Simulation summary

rhombohedral LiGaF₄ in R3̄m; HSE06@PBE; theoretical smallest direct gap 6.767 eV
trigonal MgIn₂HfO₆ in P3̄m1, +1.5% uniaxial strain along [11-20]; HSE06@PBE; theoretical smallest direct gap 2.978 eV
monoclinic ordered PdNiGe₀.₅Si₁.₅ in Pm; SevenNet-0 (machine-learned potential) (remark: doubtful: it relaxed to a cell whose proportions differ from the given one's by over 8%); formation energy -0.49 eV per atom
trigonal Ge₂V₂Te₅ in P3m1; vdW-DF-C09 (remark: doubtful: it includes the strain energy of another functional's geometry); formation energy -0.09 eV per atom
1T-HfSe₂ in P3̄m1, +1.6% uniaxial strain along [11-20]; GW (G₀W₀@PBE); theoretical band gap 0.90 eV [experiment: unstrained HfSe2 (1T octahedral layered, P-3m1): band gap 1.13 eV]
orthorhombic NaSrTa₂O₆ in Cmmm, -1% biaxial strain in the (001) plane; PET-OMAD-S (machine-learned potential); volume 12.4 Å³ per atom
CdHgMg2Se4 in Pmm2; PET-OMAD-S (machine-learned potential); volume 27.3 Å³ per atom
HfTi3AlN3 in P-3m1; PBE (remark: doubtful: it includes the strain energy of another functional's geometry); formation energy -1.56 eV per atom
tetragonal SnCO₄ in I4̄, +2.4% biaxial strain in the (001) plane; GW (G₀W₀@PBE); theoretical band gap 4.57 eV
NbSe₂, two-dimensional crystal; PBE; lattice constant a 3.482 Å; mean distance to the nearest neighbour 2.615 Å; height between the outermost atoms 3.344 Å; shortest distance from Se to its first shell of neighbours 2.615 Å; longest distance from Se to its first shell of neighbours 2.615 Å
B20 CoGe in P2₁3, at 10 GPa; PBE; lattice constant a 4.547 Å; density 9.293 g/cm³; mean distance to the nearest neighbour 2.359 Å; shortest distance from Ge to its first shell of neighbours 2.359 Å; longest distance from Ge to its first shell of neighbours 2.819 Å; change in volume -5.299 % [experiment: CoGe (Ni3Sn4 type, C2/m) at ambient pressure: density 8.24 g/cm³ (pycnometric); CoGe (P213) at ambient pressure: a = 4.64 Å (295 K, powder X-ray diffraction)]
MnGeO₃ ilmenite; PBEsol; theoretical band gap 1.06 eV
Pt3NiSi4 in Pm, +1% biaxial strain in the (010) plane; LAK; density of states within about 0.2 eV of the Fermi level 0.266 states/eV per atom
orthorhombic ordered Sn₀.₃₁₂₅Ge₀.₆₈₇₅ in Pmm2, -1.5% biaxial strain in the (010) plane; PBEsol; volume 25.9 Å³ per atom
hexagonal Be₂ScN₂Cl in P6̄m2; HSE06; theoretical smallest direct gap 2.262 eV
Mo2Se3Te in P3m1; PBE+D3(BJ) (remark: doubtful); mean electronic relative permittivity 15.64; long-wavelength refractive index (mean over directions) 3.955